| Crystal | Symmetry | System | Theory | Remark | Result | experiment |
|---|---|---|---|---|---|---|
| ZrTa5C6 | P-3m1 | neutral Ta vacancy (site 1 of 3), 48-atom cell, from the pure elements | r2SCAN meta-GGA | - | defect formation energy 5.39 eV | - |
| BN | P-6m2 | sheet, 2 layers | GLLB-SC | doubtful | conduction-band effective mass 0.55 mₑ | - |
| AuZn(10-10) surface | P63/mmc | 10.5 Å thick layer | DFT (PBE) | - | density of electronic states g(E) within roughly 0.2 eV on either side of the Fermi level 0.200 states/eV per atom | - |
| HfPtSe3Te | Pm | - | r2SCAN+D3(BJ) | - | lattice constant a 6.142 Å; unit-cell edge length b 3.773 Å; cell parameter along the c axis 6.252 Å; cell angle beta (conventional cell) 90.55 degrees | - |
| CaNiZnP2 | I-4m2 | silver on the nickel site (AgNi), 1 out of 5 | r2SCAN meta-GGA | doubtful: it includes the strain energy of another functional's geometry | substitutional energy 0.95 eV | - |
| MgZnAl4O8 | F-43m | - | MACE-MPA-0 (machine-learned potential) | - | Hill-averaged shear modulus GH 98.86 GPa; Hill Young's modulus EH 253.1 GPa; highest Γ-point phonon frequency of the simulation cell 726.6 cm⁻¹; alloy formation enthalpy from the Fd-3m parent compounds ZnAl2O4 and MgAl2O4 -3.494 meV/atom; polycrystalline Poisson's ratio ν (Hill average) 0.280; longitudinal sound velocity vl (polycrystalline) 9.033 km s⁻¹ | - |
| AgCoNiAl3(11-20) surface | P3m1 | 4.2 Å thick layer | r2SCAN meta-GGA | doubtful: it includes the strain energy of another functional's geometry | surface formation energy 1.50 J m⁻² | - |
| tetragonal cuprous sulfide(001) surface | - | 5.2 Å thick layer | HSE06 hybrid DFT | - | theoretical minimum direct energy gap 2.978 eV | Cu2S (monoclinic low chalcocite, P21/c): smallest direct gap = 1.28 eV (nanostructure, film, UV-visible reflectance) |